Simulation summary

At the r2SCAN+rVV10 level, LaAlN2 (P4/nmm) shows a magnetization M of 0.00 Bohr magnetons per atom.
According to r2SCAN, GdBiO3 (P3m1) has a calculated energy gap of 3.16 eV. Experimentally, GdBiO3 (fluorite-type cubic, Fm-3m) has a band gap of 2.25 eV (powder, UV-Vis diffuse reflectance).
According to r2SCAN, VSiO4 (I4_1/amd) has a magnetization M of 0.00 Bohr magnetons per atom.
At the r2SCAN level, ThCrH8 (Amm2) shows a lowest energy among non-FM spin configurations, referenced to FM of 11.5 meV per magnetic atom.
According to PBEsol, Ba3Ho4O9 (R32) (remark: 4f levels left out) has a calculated lowest direct bandgap of 3.37 eV.
At the r2SCAN fit to orders, mean field level, hollandite-type MnO2 (transition: Néel) shows a mean-field Néel temperature T_N from energy mapping of 184 K.
At the PBE level, ScPdSn (P-62c) shows a density ρ of 7.56 g/cc, an energy above the convex hull of competing phases of -62 meV/atom, an energy of cohesion of 4.51 eV per atom and a density of states at the Fermi level of 0.36 per eV per atom.
At the HSE06 level, Cu9O2(PO4)4(OH)2 (P-1) shows a calculated energy gap of 3.65 eV.
At the r2SCAN level, rutile FeF2 (P4_2/mnm) shows a formation energy per atom of -2.37 eV per atom. When it is measured, the formation enthalpy is -711.3 kJ/mol (298 K).
At the r2SCAN level, GdU2SbO4 (P4/mmm) shows a largest site-resolved magnetic moment of 6.88 μ_B, a μ_0M_s of 0.00 T and a lowest energy among non-FM spin configurations, referenced to FM of -10 meV per magnetic atom.
At the HSE06 level, alpha-BiB3O6 (C2) shows a magnetization M of 0.00 Bohr magnetons per atom.
According to PBE, cubic Rb2Te has a V/N of 53.1 Å³/atom.